GeAsSe (Pnna) was studied in HSE06+D3, where its V/N equals 24.0 Å3/atom. Experiment gives it a volume of 24.94 Å³/atom (diffraction).
Within r²SCAN, M-fergusonite SmNbO4 is found to have a bulk modulus B of 140 GPa.
LaSiO (Cmcm) was studied in r²SCAN, where its bulk modulus B equals 74 GPa.
Within r²SCAN, the (014) facet of GaGe2Si2As (P212121) is found to have a surface energy γ of 1.01 J/m2.